{"compound": "tetragonal Al3As2P", "space_group": "I-4m2", "system": "+3.6% strain applied along the [001] axis", "method": "SCAN", "mean atomic volume [A^3/atom]": 22.3}
{"compound": "orthorhombic Ru2Si", "space_group": "Pnma", "method": "SevenNet-l3i5 (machine-learned potential)", "mean atomic volume [A^3/atom]": 13.3}
{"compound": "rhombohedral BaO6SrTi2", "space_group": "R3m", "system": "-1% biaxial strain parallel to (0001)", "method": "rigid-ion Morse (force field)", "remark": "doubtful", "mean atomic volume [A^3/atom]": 12.3}
{"compound": "tetragonal AsFeLi", "space_group": "P4/nmm", "system": "AFM, alternating (001) planes", "measured": "AsFeLi (P4/nmm): volume = 14.94 Å³/atom (100 K, diffraction)", "method": "PBE", "mean atomic volume [A^3/atom]": 14.6}
{"compound": "rhombohedral Pb2SeTe", "space_group": "R-3m", "method": "LDA", "mean atomic volume [A^3/atom]": 29.7}
{"compound": "rhombohedral AlLuO3", "space_group": "R3m", "system": "-1% biaxial strain parallel to (0001)", "method": "PBE", "mean atomic volume [A^3/atom]": 11.6}
{"compound": "orthorhombic AuFe3Ni8", "space_group": "Pmmm", "method": "SevenNet-l3i5 (machine-learned potential)", "mean atomic volume [A^3/atom]": 11.7}
{"compound": "tetragonal OPd", "measured": "volume = 12.23 Å³/atom (diffraction)", "method": "r2SCAN", "mean atomic volume [A^3/atom]": 12.5}